Simulation summary

According to r²SCAN+rVV10, V2O2(OH)3 in Cm, No. 8 has a cell volume per atom of 8 Å3/atom.
At the DFT-PBE level, CaZrNi2Sb2 in P-4m2, No. 115 shows a cell volume per atom of 20 Å3/atom.
At the r²SCAN+rVV10 level, NiTa3Te4 in C2/m, No. 12 shows a cell volume per atom of 25 Å3/atom.
At the DFT-HSE06 level, LuSc3O6 in R3 shows a cell volume per atom of 12 Å3/atom.
At the DFT-r2SCAN level, Cs2CuF4 in Cmce, No. 64 shows a cell volume per atom of 20 Å3/atom.
At the r²SCAN+rVV10 level, Mg9Bi8 in R3m, No. 160 shows a cell volume per atom of 29 Å3/atom.
At the DFT-r2SCAN level, Ni3Pd3Si2B in P-62m, No. 189 shows a cell volume per atom of 12 Å3/atom.
According to DFT-PBE, ThMn2AlGe in I4mm, No. 107 has a cell volume per atom of 18 Å3/atom.
At the DFT-r2SCAN level, AcAuNb2O7 in P4/mmm, No. 123 shows a cell volume per atom of 17 Å3/atom.
According to r²SCAN+rVV10, γ-SnF2 has a cell volume per atom of 17 Å3/atom. When SnF2 (P212121) is measured, the volume is 18.11 Å³/atom (diffraction).
According to r²SCAN+U, Rb2KFeF5 in P-421m has a cell volume per atom of 18 Å3/atom.
At the DFT-HSE06 level, CaZnGe in Pnma, No. 62 shows a cell volume per atom of 21 Å3/atom.
According to r²SCAN+U, FeAs3O6 in R3c has a cell volume per atom of 15 Å3/atom.
According to r²SCAN+U, Rb2CdFeF6 in Immm has a cell volume per atom of 16 Å3/atom.
According to DFT-r2SCAN, CaGaGe in P63/mmc has a cell volume per atom of 22 Å3/atom. As measured, it has a volume of 22.31 Å³/atom (diffraction).
According to DFT-r2SCAN, YbCoH3 in Pm-3m, No. 221 has a cell volume per atom of 9 Å3/atom.
At the DFT-r2SCAN level, LuPaPt2 in Pmc21 shows a cell volume per atom of 21 Å3/atom.
According to r²SCAN+rVV10, CsMgP in P4/nmm has a cell volume per atom of 28 Å3/atom.
According to DFT-r2SCAN, Mn2Fe2O5 in C2/m, No. 12 has a cell volume per atom of 11 Å3/atom.
According to r²SCAN+U, CsVMoCl6 in P3m1, No. 156 has a cell volume per atom of 32 Å3/atom.
At the DFT-r2SCAN level, rock-salt GeSe in Fm-3m shows a cell volume per atom of 22 Å3/atom. Measurements on GeSe (Pnma) find a volume of 22.91 Å³/atom (diffraction).
At the DFT-r2SCAN level, V5W2Re in P4/mmm, No. 123 shows a cell volume per atom of 14 Å3/atom.
According to DFT-r2SCAN, ZrIrBe in Pnma has a cell volume per atom of 15 Å3/atom.
According to DFT-r2SCAN, ScAu2 in I4/mmm (no spin) has a cell volume per atom of 18 Å3/atom.